Simulation summary

[MACE-MPA-0 (machine-learned potential)] TiPt2Al (space group P4/mmm), using the TiCu2Al cell parameters: elastic stiffness coefficient c44 = 154.1 GPa, Poisson's ratio from the Hill-averaged bulk and shear moduli = 0.349, polycrystalline longitudinal sound velocity = 5.947 km s⁻¹, isotropic aggregate V_S = 2.866 km s⁻¹, Debye temperature from elastic constants = 401.1 K
[GGA-PBEsol] EuCu2Si2 (space group I4/mmm), under 4 GPa pressure: length of lattice vector a = 3.972 Å, lattice parameter c = 9.744 Å, calculated density = 7.241 g cm⁻³, mean nearest-neighbour distance = 2.487 Å, smallest first-neighbour distance of copper = 2.355 Å, maximum distance from Cu to its first-shell neighbors = 2.355 Å [experimental value: EuCu2Si2 (ThCr2Si2 type, I4/mmm) at ambient pressure: a = 4.055, c = 9.918 Å (powder, 300 K, X-ray diffraction)]
[HSE] In2O3 (space group Cmc21), +1.5% biaxial strain in the (001) plane: volume per atom = 20 Å^3/atom [experimental value: unstrained In2O3 (R-3c): volume 12.61 Å³/atom (diffraction)]
[rVV10] CH4N2O (space group P21212) (remark: doubtful): m_e* = 0.94 m_e
[TASK] Ta5Mo (space group Cmmm), under 16 GPa pressure: density of electronic states g(E) within roughly 0.2 eV on either side of the Fermi level = 0.944 states/eV per atom
[SevenNet-0 (machine-learned potential)] Ge2Si (space group P-62m): volume per atom = 18 Å^3/atom
[AM05] Co2AgCu2In (space group P-6m2) (remark: doubtful: it includes the strain energy of another functional's geometry): formation enthalpy = 0.4 eV/atom
[r²SCAN] layered perovskite Sr2MoO4, under uniaxial strain of +2% in the [001] direction: density of electronic states g(E) within roughly 0.2 eV on either side of the Fermi level = 0.300 states/eV per atom, strain-induced change in total energy = 3.367 meV/atom, uniaxial stress σ (positive in tension) = 3.841 GPa
[rVV10] FeV2TeS5 (space group Cm), on the lattice of FeNb2TeS5: magnetic moment = 0.2 μB/atom
[GGA-PBEsol] Cu2MgGeS2Te2 (space group C2): formation enthalpy = -0.4 eV/atom
[HSE] RuPd3Ni2Si3 (space group Amm2): compression modulus = 208 GPa
[DFT-LDA] C4H10Se (space group P1), +1.5% biaxial strain in the (010) plane: direction-averaged hole mass m_h (harmonic mean) = 4.035 m_e
[r²SCAN] ordered Ga0.5Al1.5NAs (space group Cm), -1.5% biaxial strain parallel to (010): calculated VBM–CBM gap = 0.3 eV
[DD-RSH-CAM] Mg2La3LuO8 (space group Amm2): calculated smallest valence-to-conduction band gap at the same k-point = 5.244 eV
[r²SCAN] ordered Ga0.2In0.8As0.2Sb0.8 (space group R3m): formation enthalpy = -0.2 eV/atom
[HSE06+D3(BJ)] Po2As2Se (space group R-3m): calculated VBM–CBM gap = 0.2 eV
[r²SCAN] VNb5Sn2 (space group P-4m2), +1.6% biaxial strain parallel to (100) (remark: doubtful: the cells may differ in a second way, such as a distortion that only some of them made, so their differences needn't come from the stated change): mean nearest-neighbour distance = 2.659 Å, smallest first-neighbour distance of tin = 2.915 Å, maximum distance from Sn to its first-shell neighbors = 2.990 Å, (100) out-of-plane strain = -1.516 %
[r2SCAN+D3(BJ)] C18H4F4N4S4 (space group P-1), under 2 GPa pressure: direction-averaged hole mass m_h (harmonic mean) = 0.552 m_e
[HSE] UNiSn5 (space group P4/mmm): calculated VBM–CBM gap = 0.0 eV
[r²SCAN] Ag3In (space group I4/mmm), under uniaxial strain of -1.6% in the [001] direction: length of lattice vector a = 4.241 Å, lattice parameter c = 8.157 Å, calculated density = 9.925 g cm⁻³, mean nearest-neighbour distance = 2.942 Å, smallest first-neighbour distance of indium = 2.942 Å, maximum distance from In to its first-shell neighbors = 2.999 Å
[PET-OMat-S (machine-learned potential)] ordered Ga1.75Al0.25NP (space group P3m1), +1.12% shear deformation between [0001] and [11-20]: strain-induced change in total energy = 0.302 meV/atom, τ_shear = 0.542 GPa
[DFT-LDA] CsNa2AgO2 (space group I4/mmm): elastic stiffness coefficient c33 = 95.78 GPa, elastic stiffness coefficient c44 = 5.24 GPa, Poisson's ratio from the Hill-averaged bulk and shear moduli = 0.360
[vdW-DF] Sr6Ga2O (space group Fm-3m): formation enthalpy = -0.9 eV/atom
[HSE] ordered Ba0.5Ca0.5AgTeF (space group P4mm), using the BaSrAg2Te2F2 cell parameters: calculated VBM–CBM gap = 2.0 eV